Q: What does r2SCAN give for BaTi2Se5 (space group R3m)?
A: The energy of formation is -1.57 eV/atom.

Q: What does r2SCAN give for NaBaAlTeO6 (space group P4/nmm)?
A: The energy of formation is -2.24 eV/atom.

Q: What does r2SCAN give for TiMo3Sn2 (space group C2/m)?
A: The calculated band gap is 0.00 eV.

Q: What does r2SCAN give for ZnHfRuO6 (space group P-42_1m) (remark: the magnetic order is undecided)?
A: The net moment is 0.22 μB/atom.

Q: What does r²SCAN+rVV10 give for LaCu3Sb2 (space group P-3m1)?
A: The energy of formation is -0.44 eV/atom.

Q: What does r²SCAN+rVV10 give for YAl3S6 (space group Pbca)?
A: The volume is 20.2 Å³/atom.

Q: What does r²SCAN+U+rVV10 give for Bi2FeO5 (space group Cmc2_1)?
A: The calculated band gap is 0.25 eV.

Q: What does r²SCAN+U give for Mn2TiO6 (space group P2_1)?
A: The net moment is 0.00 μB/atom.

Q: What does r²SCAN+U give for CrO(PO4) (space group Pnma)?
A: The energy of formation is -2.08 eV/atom.

Q: What does r2SCAN give for Mo2PdCu (space group P2_1)?
A: The net moment is 0.00 μB/atom.

Q: What does r²SCAN+U+rVV10 give for KV3Si6O17 (space group Cm)?
A: The shear modulus is 24 GPa and the Young's modulus is 61 GPa.

Q: What does r2SCAN give for Cu5O4F (space group P2_1)?
A: The largest atomic moment is 0.62 μB, the magnetisation is 0.00 T and the lead of parallel spins over the best other order is -29 meV per magnetic atom.

Task: estimate the r2SCAN result for a Cu3Co3Se8(10-14) slab (space group R-3m) (NSP calculation).
Answer: work function 5.31 eV

Q: What does r²SCAN+rVV10 give for zinc-blende cadmium telluride?
A: The volume is 34.6 Å³/atom.
Measurements on it find a volume of 34.01 Å³/atom (diffraction).

Q: What does r²SCAN+rVV10 give for Th3As4 (space group I-43d)?
A: The volume is 24.9 Å³/atom.

Q: What does r2SCAN give for a Ca2NiSi3(010) slab (space group Fmmm) (NSP calculation)?
A: The surface energy is 1.25 J/m2.

Q: What does r²SCAN+rVV10 give for double perovskite Sr2AlSbO6?
A: The shear modulus is 122 GPa and the Young's modulus is 299 GPa.

Task: estimate the r2SCAN result for Mn7C (space group C2/m).
Answer: net moment 0.39 μB/atom

Task: estimate the r²SCAN+U result for SrMnGa2O6 (space group P4_2/mmc).
Answer: volume 12.3 Å³/atom

Q: What does r2SCAN give for Ti4SiAs3 (space group P-6m2)?
A: The shear modulus is 73 GPa and the Young's modulus is 183 GPa.

Q: What does HSE06+D3 give for MgCrC2O6 (space group C2/m)?
A: The largest atomic moment is 2.45 μB, the magnetisation is 0.00 T and the lead of parallel spins over the best other order is -5 meV per magnetic atom.

Q: What does r²SCAN+rVV10 give for BaMgTe2 (space group I4/mcm)?
A: The shear modulus is 23 GPa and the Young's modulus is 56 GPa.

Q: What does PBEsol+DMFT on the frontier bands at 600 K, paramagnetic give for Ba3V2O7 (space group I4/mmm) (bands: pbesol, kelvin: 600)?
A: The paramagnet's gap by DMFT on the frontier bands is 0.0 eV, the mass enhancement by DMFT on the frontier bands is 3.2, the electronic heat capacity coefficient γ by DMFT on the frontier bands, per formula unit is 35.2 mJ/(mol K²) and the paramagnet's lasting local moment along one axis by DMFT on the frontier bands is 0.7 μB.

Task: estimate the r2SCAN result for CaMg5Bi3 (space group P-3m1).
Answer: energy of formation -0.41 eV/atom

Task: estimate the r²SCAN+rVV10 result for Si3PCl (space group P2_1/m).
Answer: net moment 0.00 μB/atom

Task: estimate the PBEsol+DMFT at 600 K with a fixed double counting result for Nb6Mn6BeSi4B (space group P-62m) (double counting: fixed, bands: pbesol, kelvin: 600).
Answer: magnetic ions' share of the states at the poorer edge of the gap by DMFT, taken as 0 if there is no gap or a wide band sets it 0.00 %

Task: estimate the r2SCAN result for V3Fe3Sn4 (space group P-1).
Answer: volume 17.5 Å³/atom

Q: What does r2SCAN give for Eu3Dy2Si3 (space group P4/mmm)?
A: The density is 6.13 g/cm³, the energy above competing phases is 243 meV/atom and the states at Fermi level is 1.48 per eV per atom.

Q: What does revTPSS give for Fe3Co3Be2 (space group P4mm)?
A: The density is 7.61 g/cm³ and the states at Fermi level is 0.56 per eV per atom.

Task: estimate the r²SCAN+rVV10 result for Fe2SBr2 (space group Pc) (remark: the magnetic order is undecided).
Answer: net moment 0.00 μB/atom

Task: estimate the r²SCAN+rVV10 result for K2SiAs2 (space group Ibam).
Answer: bulk modulus 26 GPa

Task: estimate the r2SCAN result for LaYMgO4 (space group P212121).
Answer: net moment 0.00 μB/atom